{"formula": "TiCo₂Be(110) surface", "sg": "Fm3̄m, #225", "case": "slab thickness = 3.9 Å", "xc": "DFT (PBE)", "mean nearest-neighbour (NN) spacing [Å]": 2.286, "film thickness t from the outermost nuclear positions [Å]": 2.237, "minimum distance between any two atoms [Å]": 2.271}
{"formula": "CaCo₂As₂", "sg": "I4/mmm, #139", "xc": "DFT (PBE)", "total magnetic moment per atom [μB per atom]": 0.26}
{"formula": "Rh", "sg": "Fm-3m", "case": "(001) surface, 5.7 Å film", "xc": "DFT-LDA", "remark": "doubtful: it includes the strain energy of another functional's geometry", "surface energy per unit area [J m-2]": 2.96}
{"formula": "TiTaCoAl₃", "sg": "Amm2, #38", "xc": "r2SCAN meta-GGA", "average volume per atom [Å³ per atom]": 14.7}
{"formula": "Mo₃SSe₅", "sg": "Cm, #8", "case": "sheet, N = 2 layers", "xc": "PBE+D3(BJ)", "remark": "doubtful", "ionisation energy [eV]": 4.81}
{"formula": "In₃GaP₄", "sg": "P4̄3m, #215", "case": "neutral Ga vacancy, 32-atom cell, chemical potentials of the pure elements", "xc": "DFT (PBEsol)", "defect formation energy [eV]": 4.45}
{"formula": "MnSnGe", "sg": "P4/nmm, #129", "xc": "DFT (PBE)", "remark": "not the ground state; without LO-TO splitting", "highest Γ-point phonon frequency [cm^-1]": 201}
{"formula": "Ni₃Au₂Ag₃Sn₄", "sg": "P2/m, #10", "xc": "DFT (PBE)", "density of states within about 0.4 eV of the Fermi energy [states/eV per atom]": 0.403}
{"formula": "SnGeSe₄", "sg": "P2/m, #10", "case": "sheet, N = 2 layers", "xc": "PBE+D3(BJ)", "cleavage energy E_cl [J m-2]": 0.38}
{"formula": "In2TeSe", "sg": "P3m1", "case": "sheet, 2 layers", "xc": "PBEsol+D3", "calculated energy gap [eV]": 0.78}
{"formula": "fluorite-type cobalt disilicide", "xc": "r2SCAN meta-GGA", "average volume per atom [Å³ per atom]": 12.5, "expt.": "volume = 12.87 Å³/atom (diffraction)"}
{"formula": "Ge2TeSe", "sg": "Pm", "xc": "optB88-vdW", "average volume per atom [Å³ per atom]": 26.5}
{"formula": "cadmium", "case": "(001) film, ca. 11 Å thick", "xc": "optB86b-vdW", "calculated energy gap [eV]": 0.00}
{"formula": "wurtzite HgS", "sg": "P63mc", "case": "(11-20) surface, 4.2 Å film", "xc": "DFT (PBEsol)", "mean nearest-neighbour (NN) spacing [Å]": 2.428, "film thickness t from the outermost nuclear positions [Å]": 2.438, "minimum distance between any two atoms [Å]": 2.428}
{"formula": "CdZn₃Te₄", "sg": "Pm, #6", "xc": "DFT-LDA", "average volume per atom [Å³ per atom]": 28.8}
{"formula": "Na₅AgO₂Te", "sg": "P4/mmm, #123", "case": "neutral O vacancy, cell size N_atoms = 36", "xc": "DFT (PBE)", "displacement d_max of the most displaced host atom [Å]": 0.164}
{"formula": "tetragonal tungsten trioxide(100) surface", "sg": "P4/ncc, #130", "case": "slab thickness = 7.9 Å", "xc": "HSE06 hybrid DFT", "ionisation energy [eV]": 9.70}
{"formula": "L12 Fe₃Pt(111) surface", "case": "slab thickness = 4.3 Å", "xc": "DFT (PBE)", "workfunction [eV]": 4.71}
{"formula": "GeSi5N8", "sg": "I-4", "case": "neutral N vacancy (next to 1 Ge and 2 Si), 28-atom cell", "xc": "DFT (PBE)", "net magnetic moment of the simulation cell (spin only) [Bohr magnetons]": 0.999, "highest spin magnetic moment among all atomic sites [Bohr magnetons]": 0.160}
{"formula": "vacancy-ordered double perovskite Cs2GeCl6", "sg": "Fm-3m", "case": "Al substituting for Ge, 1 in 4", "xc": "DFT (PBE)", "calculated largest energy gap near the Fermi level [eV]": 2.900, "calculated E_LUMO − E_HOMO [eV]": 0.000}
{"formula": "KCdSb", "sg": "P4/nmm, #129", "xc": "r2SCAN meta-GGA", "a-axis length [Å]": 4.827, "c [Å]": 8.283, "density [g/cc]": 4.702, "mean nearest-neighbour (NN) spacing [Å]": 3.180, "minimum distance between any two atoms [Å]": 2.979, "expt.": "a = 4.778, c = 8.277 Å (tetragonal, powder XRD)"}
{"formula": "CuGaO2", "sg": "Pna21", "case": "(100) surface, 13.3 Å film", "xc": "r2SCAN meta-GGA", "surface energy per unit area [J m-2]": 0.92}
{"formula": "NiCu₂(110) surface", "sg": "C2/m, #12", "case": "slab thickness = 7.4 Å", "xc": "EAM (force field)", "surface energy per unit area [J m-2]": 2.57}
{"formula": "GaAlN2", "sg": "P3m1", "case": "(11-20) surface, 6.3 Å film", "xc": "DFT (PBEsol)", "surface energy per unit area [J m-2]": 2.13}
{"formula": "brucite-type H₂NiO₂", "case": "sheet, N = 2 layers", "xc": "r2SCAN+rVV10", "total magnetic moment per atom [μB per atom]": 0.40}
{"formula": "Li2TaNbO6", "sg": "C2", "xc": "HSE06@PBE", "calculated energy gap [eV]": 5.74}
{"formula": "CuAu-type copper gallium diselenide", "xc": "DFT (PBEsol)", "remark": "doubtful", "c44 [GPa]": 41.58, "ν_VRH": 0.320, "polycrystalline longitudinal sound velocity [km s⁻¹]": 4.420, "transverse elastic wave velocity in the polycrystal [km s⁻¹]": 2.275, "Debye temperature Θ_D from the average sound velocity [K]": 272.9, "expt.": "CuGaSe2 (chalcopyrite, I-42d): Debye temperature = 275 K"}
{"formula": "Al₃GaN₄", "sg": "P3m1, #156", "case": "Si-for-Ga substitution (site 1 of 2), dopant: Si, 25%", "xc": "AM05", "remark": "doubtful", "net magnetic moment of the simulation cell (spin only) [Bohr magnetons]": 0.128, "highest spin magnetic moment among all atomic sites [Bohr magnetons]": 0.014}
{"formula": "LiAl", "sg": "R-3m", "case": "under +2% of biaxial strain in the (111) plane", "xc": "r2SCAN meta-GGA", "density of states within about 0.4 eV of the Fermi energy [states/eV per atom]": 0.136}
{"formula": "zinc-blende gallium nitride(110) surface", "sg": "F4̄3m, #216", "case": "slab thickness = 11.3 Å", "xc": "BLYP", "ionisation energy [eV]": 5.59, "expt.": "GaN (P63mc): ionisation energy = 7.5 eV (p-type; sum of electron affinity and band gap)"}
{"formula": "Sn₂SiGe₃(010) surface", "sg": "Cm, #8", "case": "4.2 Å film with H-terminated surfaces", "xc": "PBE+D3(BJ)", "electron affinity (EA) [eV]": 3.13}
{"formula": "CdInAlO₄", "sg": "R3m, #160", "xc": "HSE06 hybrid DFT", "calculated direct gap E_g,dir [eV]": 2.523}